Calculated properties

| compound | symmetry | case | method | remark | result | expt. |
|---|---|---|---|---|---|---|
| Ag6SiZn | No. 25 | lithium on the zinc site, 1-in-4 replacement | PBE | - | lattice constant a 2.938 Å; lattice constant b 9.141 Å; lattice constant c 5.099 Å; mean distance from the doped site to its 12 nearest neighbours 2.833 Å; change in volume per atom 0.072 % | - |
| MnP-type NiSi(1 0 0) slab | No. 62 | 5.1 Å thick layer | PBEsol | - | work function 4.9 eV | NiSi (Pnma): work function 4.84 eV (approximate value) |
| TaWMoP3 | Cm | C substituting for P (next to 1 Mo, 3 Ta and 2 W), 16.7% C | r2SCAN | - | density of states within about 0.4 eV of the Fermi level 0.358 states/eV per atom | - |
| WZ InP | - | cadmium on the indium site, 1-in-18 replacement | PBE+D3(BJ) | doubtful: it includes the strain energy of another functional's geometry | substitution energy 0.9 eV | - |
| GeRu2Si | No. 4 | - | MACE-MPA-0 (machine-learned potential) | without LO-TO splitting | highest zone-center phonon 409 cm⁻¹ | - |
| half-Heusler CoSbTi(1 1 0) slab | - | 10.4 Å thick layer | PBEsol | doubtful: it includes the strain energy of another functional's geometry | surface energy 2.2 J/m² | - |
| CrP2Se8V | No. 5 | 2D form, 2L | LDA | - | magnetic moment 0.4 μB per atom | - |
| Cd4SSe2Te | No. 38 | - | PBE | - | calculated band gap 0.2 eV | - |
| STeTi | No. 156 | - | LDA | doubtful: it includes the strain energy of another functional's geometry | formation energy -1.1 eV per atom | - |
| AlAs2In3P2 | No. 6 | - | PBE0@PBE | - | calculated band gap 1.8 eV | - |
| chalcopyrite GeP2Zn | No. 122 | neutral zinc vacancy, 32-atom supercell | PBE | - | mean outward shift of the defect site's first shell of neighbours -0.157 Å; largest shift of a host atom 0.165 Å | - |
| B2 CoFe | - | copper on the cobalt site, 1-in-16 replacement | PBEsol | - | lattice constant a 2.802 Å; mean distance from the doped site to its 8 nearest neighbours 2.445 Å; change in volume per atom 0.285 % | - |
| wolframite InO4Ta | No. 13 | neutral indium-on-tantalum antisite, 24-atom supercell | PBEsol | - | net spin moment of the cell 2 μB; largest spin moment on one atom 0.323 μB | - |
| brucite-type FeH2O2 | - | 2D form, 3L | LDA+U | doubtful | magnetic moment 0.8 μB per atom | - |
| ferroelectric LiTaO3 | R3c | (11-20) surface, 10.4 Å film | PBE | - | electron affinity 3.1 eV | - |
| CuGaS2 | No. 166 | neutral gallium vacancy, 28-atom supercell | PBEsol | - | density of states within about 0.4 eV of the Fermi level 0.433 states/eV per atom | - |
| PS3Sn | No. 148 | 2D form, 2L | r²SCAN+rVV10 | - | hole mass (harmonic mean over directions) 0.518 m_e | - |
| Al2AsIn2Sb3 | No. 38 | - | LDA | doubtful | shear modulus (Hill average) 24.81 GPa; Young's modulus (Hill average) 64.54 GPa; Poisson's ratio (Hill average) 0.300; Vickers hardness (empirical estimate) 3.746 GPa; longitudinal speed of sound in a polycrystal 4.123 km/s; transverse speed of sound in a polycrystal 2.201 km/s | - |
| HgSbS3 | - | sheet | PBEsol+D3 | - | electron affinity 4.8 eV | - |
| CaPbB4C4 | I422 | (100) surface, 5.4 Å film | MACE-MPA-0 (machine-learned potential) | - | surface energy 2.2 J/m² | - |
| GeNiPdSi(1 1 0) slab | No. 25 | 9.3 Å thick layer | PBE | - | work function 4.6 eV | - |
| CsCl-type RuTi | - | - | PBEsol | - | lattice constant a 3.046 Å; density 8.749 g/cm³; mean distance to the nearest neighbour 2.638 Å; shortest distance between two atoms 2.638 Å | a = 3.06 Å (CsCl type) |
| SnSb2Te4 | R-3m | - | rVV10 | - | volume 34 Å³ per atom | volume 31.94 Å³/atom (diffraction) |
| AgCdSb(1 1 0) slab | No. 216 | 9.3 Å thick layer | PBEsol | - | surface energy 0.6 J/m² | - |
| InN | - | slab model of the (10-10) surface, ca. 12 Å thick, outermost indium exchanged for aluminum | PBEsol | - | electron affinity 4.8 eV | - |
| NiSb2 | Pnnm | (010) surface, 15.7 Å film | LDA | - | work function 4.7 eV | - |
| BaHfLa2O6 | No. 14 | - | SevenNet-l3i5+D3(BJ) (machine-learned potential) | without LO-TO splitting | highest zone-center phonon 642 cm⁻¹ | - |
| SiGe3O8 | C2 | - | HSE06+D3(BJ) | - | calculated band gap 5.8 eV | - |
| Ta3Mo3N4 | P4mm | P substituting for N (site 3 of 4), 25% P | revPBE | - | density of states within about 0.4 eV of the Fermi level 0.462 states/eV per atom | - |
| Pb4SeTe3 | No. 221 | - | LDA | - | bulk modulus 51 GPa | - |
| GeSiW | No. 38 | - | MACE-MPA-0 (machine-learned potential) | - | formation energy -0.2 eV per atom | - |
| CMoNTa(11-20) slab | No. 187 | 5.4 Å thick layer | PBEsol | - | calculated band gap 0.0 eV | - |